First-principles data

With r2SCAN, we obtain for Ta2O5 (tantalum pentoxide) (Pmmn) ([010] axis strained uniaxially by +3%) an a of 3.780 Å, a b-axis length of 13.39 Å, a lattice parameter c of 3.857 Å, a D_calc of 7.516 g/cc, a longest O bond length in the first coordination shell of 2.275 Å and a mean ε_trans of -0.974 %. When unstrained Ta2O5 (phase not stated) is measured, the density is 8.2 g/cm³ (printed as specific gravity). Calculations on Sr2ZnPBi (P21/m) with r2SCAN yield an a of 7.647 Å, a b-axis length of 4.500 Å, a lattice parameter c of 9.456 Å, a D_calc of 5.128 g/cc, an average nearest-neighbor distance of 2.641 Å and a β (conventional cell) of 107.0 °. Calculations on ScZrP2 (P4/mmm) with r2SCAN yield an a of 3.748 Å, a lattice parameter c of 5.293 Å, a D_calc of 4.425 g/cc and an average nearest-neighbor distance of 2.647 Å. With r2SCAN, we obtain for Ga2S2Te (I41md) an a of 7.131 Å and a D_calc of 4.233 g/cc. Calculations on Na2YAgI6 (R3) with PBEsol yield an a of 7.777 Å, a lattice parameter c of 21.59 Å, a D_calc of 4.423 g/cc, an average nearest-neighbor distance of 2.890 Å and a mean I NN distance of 2.834 Å. With r2SCAN, we obtain for CuMg3Zn2 (Amm2) an a of 4.321 Å, a b-axis length of 8.356 Å, a lattice parameter c of 5.843 Å, a D_calc of 4.206 g/cc, an average nearest-neighbor distance of 2.624 Å and an average distance between Cu and its 12 nearest neighbours of 2.912 Å. Calculations on Ba2PbF6 (Immm) (under biaxial strain of +1.6% in the (010) plane) with HSE06 yield an a of 4.406 Å, a b-axis length of 6.036 Å, a lattice parameter c of 13.17 Å, a D_calc of 5.651 g/cc, an average nearest-neighbor distance of 2.627 Å and a shortest center-to-vertex distance in the Pb coordination polyhedron of 2.601 Å. Calculations on Co2AlGe2 (P-3m1) with r2SCAN yield an a of 4.023 Å, a lattice parameter c of 4.721 Å, a D_calc of 7.281 g/cc, an average nearest-neighbor distance of 2.375 Å, a shortest center-to-vertex distance in the Ge coordination polyhedron of 2.360 Å and a longest Ge bond length in the first coordination shell of 2.833 Å. Calculations on TaNb6Pd (Pm-3) with r2SCAN yield an a of 5.229 Å, a D_calc of 9.809 g/cc and an average nearest-neighbor distance of 2.690 Å. Calculations on A15 niobium-tin (Pm-3n) with r2SCAN yield an a of 5.304 Å, a D_calc of 8.845 g/cc, an average nearest-neighbor distance of 2.730 Å, a shortest center-to-vertex distance in the Nb coordination polyhedron of 2.652 Å and a longest Nb bond length in the first coordination shell of 3.248 Å. As measured, it has a = 5.303 Å (diffraction) and a density of 8.92 g/cm³ (Cr3Si type, from X-ray cell, X-ray density). Calculations on Ba2HFI2 (P-4m2) (+0.8% uniaxial strain along [110]) with r2SCAN yield an a of 4.730 Å, a lattice parameter c of 7.851 Å, a D_calc of 5.186 g/cc, an average nearest-neighbor distance of 2.997 Å, a shortest center-to-vertex distance in the F coordination polyhedron of 2.709 Å and a longest F bond length in the first coordination shell of 2.709 Å. Calculations on ScCo2Ag (P4/mmm) with PBEsol yield an a of 3.871 Å, a lattice parameter c of 3.675 Å, a D_calc of 8.165 g/cc and an average nearest-neighbor distance of 2.669 Å.